DFT results

DFT-PBEsol predicts that CuInW2O8 [C2/c] has a formation energy of -1.85 eV per atom.
DFT (LDA) gives a neutral Ta antisite on the Sn site in A15 Ta3Sn (32 atoms/cell) an average outward relaxation of the first-neighbor shell around the defect of -0.032 angstrom and a largest atomic shift in the host crystal of 0.032 angstrom.
DFT-PBEsol gives the (100) surface of Ni2GeSi [Pmn21] (10.1 Å film) an average nearest-neighbor distance of 2.278 angstrom, a film thickness (nucleus to nucleus) of 8.563 angstrom and a shortest nearest-neighbor distance of 2.224 angstrom.
PET-OMat-S (machine-learned potential) predicts that the Te2Se(100) surface [C2] (7.2 Å thick) has a γ_surf of 0.09 J m⁻².
HSE06@PBE predicts that the GaBP2(11-20) surface [P3m1] (3.5 Å thick) has an electron affinity of 4.04 eV.
DFT-PBEsol gives VRuSi [F-43m] a density of electronic states g(E) within roughly 0.2 eV on either side of the Fermi level of 1.484 states/eV per atom and an average vF of 2.314 10⁵ m/s.
DFT-PBE predicts that a (110) slab of indium antimonide (thickness ≈ 9 Å, P substituted for the outermost Sb) has an electron affinity of 4.41 eV.
DFT-PBEsol gives the (010) surface of HfTi3N2 [Amm2] (7.0 Å film) a γ_surf of 2.42 J m⁻².
DFT-PBE predicts that Ba3SiO5 [I4/mcm] (remark: doubtful: it includes the strain energy of another functional's geometry) has a formation energy of -2.86 eV per atom.
In the lab, GeSe (orthorhombic layered, Pnma) shows an ionisation energy of 5.48 eV (XPS). DFT (LDA) gives a sheet of α-GeSe [Pnma] (3 layers) an IP of 4.48 eV.
RPBE predicts that a neutral Sc vacancy in ScAlN2 [R-3m] (28 atoms/cell) has a total spin magnetic moment of the cell of 0.981 μ_B and a highest spin moment of any atom of 0.130 μ_B.
Measurements on Pd (fcc, Fm-3m) find a mean surface energy of 2.1 J/m². r2SCAN+SOC gives the face-centered cubic palladium(001) surface (5.8 Å thick) a γ_surf of 1.75 J m⁻².
DFT-PBE predicts that the HfZrWN3(010) surface [Imm2] (6.7 Å thick) has a work function φ of 2.95 eV.
DFT-PBE gives the RuNiSi4(101) surface [P4/mmm] (12.8 Å thick) a density of electronic states g(E) within roughly 0.2 eV on either side of the Fermi level of 0.320 states/eV per atom.
PET-MAD-S 1.6 (machine-learned potential) gives the ScInN2(010) surface [C2/m] (8.0 Å thick) a γ_surf of 2.43 J m⁻².
DFT-PBE gives W2MoN3 [P-6m2] (biaxially strained by +2% in the (0001) plane) a density of electronic states g(E) within roughly 0.4 eV on either side of the Fermi level of 0.546 states/eV per atom.
Experimentally, SnCu (P63/mmc) has a = 4.198, c = 5.096 Å (NiAs type). DFT-PBE gives NiAs-type SnCu [P63/mmc] an a of 4.195 angstrom, a lattice parameter c of 5.071 angstrom, a mass per unit volume of 7.831 g/cm³, an average nearest-neighbor distance of 2.635 angstrom and a shortest nearest-neighbor distance of 2.536 angstrom.
PET-MAD-S 1.6 (machine-learned potential) gives a neutral C vacancy (next to 1 Si and 3 Ta) in TaSiC2 [P63mc] (32-atom simulation cell, with respect to the elemental phases) a defect formation enthalpy ΔHf of 1.44 eV.
DFT (r2SCAN) predicts that the Ga4AlN3P2(11-20) surface [R3m] (6.8 Å thick) has an IP of 5.48 eV.
PBE+D3(BJ) gives a neutral Se vacancy (site 4 of 4) in WMo3S4Se4 [Cm] (24-atom cell, from the pure elements) a defect formation enthalpy ΔHf of 3.09 eV.
PET-OMat-S (machine-learned potential) gives a neutral As vacancy (site 2 of 2) in Al4PAs3 [Amm2] (32-atom simulation cell, with respect to the elemental phases) a defect formation enthalpy ΔHf of 3.63 eV.
vdW-DF-cx predicts that O at the N position (next to 5 Sc) in Sc3GaN4 [Pm] (sublattice concentration 1/16) (remark: doubtful: it includes the strain energy of another functional's geometry) has an energy of substitution of -2.06 eV.
DFT-PBE gives Ge3Si2C [P3m1] a density of electronic states g(E) within roughly 0.4 eV on either side of the Fermi level of 0.104 states/eV per atom.
DFT (r2SCAN) predicts that Hg7SeSTe5 [Cm] has a volume per atom of 33.2 Å^3/atom.